Calculated properties

Crystal; Space group; System; observed; Method; Result
face-centered cubic Zn; -; -; Zn (P63/mmc): band gap 0 eV (a metal, no gap); r2SCAN meta-GGA; calculated band gap 0.0 eV
BaCu2GeS4; P3_121, No. 152; -; -; r2SCAN meta-GGA; formation energy -1.0 eV/atom
S4SiTl2Zn; I-4, No. 82; -; -; r²SCAN+rVV10; "density 5.47 g/cm³; energy above competing phases 58 meV/atom; cohesive energy 3.64 eV/atom"
BiCs3O3; P2_13, No. 198; -; -; HSE06 hybrid DFT; volume 29 Å³/atom
N2TiW; P-6m2, No. 187; -; -; r2SCAN meta-GGA; formation energy -1.2 eV/atom
Sb32O47Se; P1; -; -; r²SCANh; calculated band gap 2.9 eV
ScMoN2; P63/mmc; (20-21) surface; -; r2SCAN meta-GGA; surface energy 1.2 J/m2
C2Sr; P3_121, No. 152; -; -; r2SCAN meta-GGA; "shear modulus 14 GPa; Young's modulus 37 GPa"
Zn2P2O7; C2/c; N on O's site; -; the study of a defect (r²SCAN, against HSE06's band edges); defect's formation energy in mid-gap, under the growth that favours it 1.11 eV
Cd2TiSn2O8; C2/m; -; -; r2SCAN meta-GGA; formation energy -2.0 eV/atom
double perovskite Ba2NbO6Sc; -; -; -; HSE06 hybrid DFT; volume 14 Å³/atom
P2Ru2Th(102) slab; Pnma, No. 62; -; -; r2SCAN meta-GGA; surface energy 1.8 J/m2